DFT (LDA) predicts that the iron cobalt silicide Fe₃Co₃Si₂ [R3m] ((0001) in-plane biaxial strain of +1%) has a density of states within about 0.2 eV of the Fermi level of 0.785 states/eV per atom, a spin polarisation near the Fermi level of -34.56 %, a largest spin moment on one atom of 2.508 μB, an energy relative to the unstrained cell of 3.117 meV/atom and a mean in-plane stress, positive in tension of 4.959 GPa.
DFT-PBEsol predicts that GeSiO4 [Cmmm] (+1% biaxial strain in the (001) plane) has a lowest optical phonon at the zone centre (negative if imaginary) of 184.8 cm⁻¹, a mean electronic relative permittivity of 3.910 and a long-wavelength refractive index (mean over directions) of 1.978.
DFT-PBE gives the zirconium cobalt nickel silicide Zr₄CoNi₃Si₄ [Pm] (using the Ti₄CoNi₃Si₄ cell parameters) a mean distance to the nearest neighbour of 2.381 Å and a mean distance from the Zr site to its 11 nearest neighbours of 2.733 Å.
rSCAN gives ordered Zr₀.₂₅Hf₀.₇₅O₂ [Pmm2] a computed smallest direct gap of 5.117 eV.
r²SCAN+D4 gives senarmontite (O₃Sb₂) (+1% (001) biaxial strain, out-of-plane dimension fixed) (remark: doubtful) a hole mass (harmonic mean over directions) of 2.088 m_e.
HSE06@PBE predicts that wurtzite GaP [P6₃mc] has a computed band gap of 2.16 eV. As measured, GaP (P63mc) has a band gap of 2.19 eV (nanostructure, film, 10 K, photoluminescence excitation).
DFT (LDA) predicts that CuPt-ordered InP₀.₅As₀.₅ (at 1 GPa) has a volume of 26.1 Å³ per atom.
DFT-PBE gives ordered InP₀.₅Sb₀.₅ [P3m1] a density of states within about 0.2 eV of the Fermi level of 0.044 states/eV per atom.
mBJ gives the yttrium scandium aluminum nitride YScAlN₃ [P3m1] a hole mass (harmonic mean over directions) of 0.504 m_e.
DFT-PBE gives the hafnium tantalum selenide HfTaSe₄ [P2/m] (remark: doubtful: it includes the strain energy of another functional's geometry) an energy of formation of -1.02 eV per atom.
DFT-PBEsol gives Ge3Si11 [R3m] (-1% uniaxial strain along [0001]) (remark: doubtful: the gap is so narrow that the bands may be inverted) a hole mass (harmonic mean over directions) of 0.194 m_e.
DFT-PBE gives spinel Fe₂MnO₄ a lattice constant a of 8.448 Å, a density of 5.081 g/cm³ and a mean distance to the nearest neighbour of 1.950 Å. Measurements on it find a = 8.5 Å and a density of 5 g/cm³ (spinel, X-ray density).
DFT-PBE gives GeHf₂N₄ [I4̄2d] a bulk modulus of 147 GPa.
DFT-PBEsol gives La6CdInC2 [P4/mmm] a density of states within about 0.2 eV of the Fermi level of 1.009 states/eV per atom.
DFT-PBEsol gives intermetallic Ru₅Cu₂Al₇ [P4/mmm] (remark: doubtful: the average over energy may be far from the value at the Fermi level itself, and can even change the other way) a density of states within about 0.4 eV of the Fermi level of 0.484 states/eV per atom.
DFT-PBEsol predicts that cubic perovskite O₃RuSr has a density of states at the Fermi level of 0.569 states/eV per atom, a spin polarisation near the Fermi level of 6.88 % and a largest spin moment on one atom of 0.753 μB. In experiments on O3RuSr (Pnma), the ordered moment is 1.4 μB (for Ru, at a low temperature, by neutron diffraction, on a powder).
SevenNet-0 (machine-learned potential) gives NaAuC2N2 [R-3] a volume of 18.6 Å³ per atom.
PBE+D3(BJ) predicts that PSe [P3̄m1] (uniaxial strain ε = +1.5% along [112̄0]) has a volume of 19.4 Å³ per atom.
MACE-MPA-0 (machine-learned potential) gives the cobalt nickel silicide CoNi₄Si₁₀ [R3̄m] (uniaxial strain ε = -2% along [0001]) a volume of 13.2 Å³ per atom.
PET-OMat-S (machine-learned potential) gives the hafnium boride HfB₂ [P6/mmm] (at 16 GPa) a volume of 9.4 Å³ per atom. As measured, HfB2 (P6/mmm) at ambient pressure has a volume of 9.90 Å³/atom (diffraction).
DFT-PBEsol gives In2AlN3 [P3m1] a volume of 13.8 Å³ per atom.
PW91 predicts that intermetallic NaHfAl₄ [Pm] has a density of states within about 0.2 eV of the Fermi level of 0.494 states/eV per atom.
DFT-PBE gives intermetallic Li₂Pb [Fm3̄m] a volume of 24.7 Å³ per atom.
SevenNet-l3i5 (machine-learned potential) predicts that O₄SiTi [F4̄3m] has a lowest optical phonon at the zone centre (negative if imaginary) of 30.29 cm⁻¹.